TiNbCr2C2 in P4mm; SevenNet-0 (machine-learned potential) (remark: without LO-TO splitting); highest Γ-point phonon frequency 725 1/cm
As1 Be1 Mg2 P1 in P3m1; PET-OMAD-S (machine-learned potential) (remark: without LO-TO splitting); highest Γ-point phonon frequency 392 1/cm
stannite Cu$_{2}$HgSiTe$_{4}$ in I$\bar{4}$2m, (001) biaxial strain, ε = -3.6%; r²SCAN (remark: without LO-TO splitting); highest Γ-point phonon frequency 368 1/cm
Ge9 Si1 in I$\bar{4}$m2, +2.4% [001]/[100] shear strain; GFN1-xTB (tight binding) (remark: without LO-TO splitting); highest Γ-point phonon frequency 315 1/cm
Ge1 Ru4 Si3 in R3; MACE-MPA-0 (machine-learned potential) (remark: without LO-TO splitting); highest Γ-point phonon frequency 416 1/cm
rutile SnO2 in P42/mnm, +1.2% shear strain between [001] and [100]; rigid-ion Morse (force field) (remark: without LO-TO splitting); highest Γ-point phonon frequency 857 1/cm [measured: unstrained SnO2 (P42/mnm): highest zone-centre phonon = 781 cm⁻¹ (Raman)]
CuPt-ordered GaAlAs2 in R3m, -3% uniaxial strain along [1-100]; GFN1-xTB (tight binding) (remark: without LO-TO splitting); highest Γ-point phonon frequency 335 1/cm
Ge1 O3 Zr1 in Pm$\bar{3}$m; GGA-PBE (remark: without LO-TO splitting); highest Γ-point phonon frequency 586 1/cm
antifluorite Li$_{2}$S; MACE-MPA-0 (machine-learned potential) (remark: without LO-TO splitting); highest Γ-point phonon frequency 350 1/cm [measured: highest zone-centre phonon = 373 cm⁻¹ (powder, Raman spectroscopy)]
In2PAs in P-4m2, +4.5% shear strain between [001] and [100]; GGA-PBE (remark: without LO-TO splitting); highest Γ-point phonon frequency 287 1/cm
nantokite (CuCl), +1.5% (110) biaxial strain, out-of-plane dimension fixed; CHGNet 0.3.0+D3(BJ) (machine-learned potential) (remark: without LO-TO splitting); highest Γ-point phonon frequency 132 1/cm [measured: unstrained CuCl (F-43m): highest zone-centre phonon = 166 cm⁻¹ (4.2 K, inelastic neutron scattering)]
epsilon-FeSi in P2$_{1}$3, P = 8 GPa; GGA-PBE (remark: without LO-TO splitting); highest Γ-point phonon frequency 490 1/cm [measured: FeSi (cubic B20, P213) at ambient pressure: highest zone-centre phonon = 454 cm⁻¹ (single crystal, 4 K, far-infrared reflectivity)]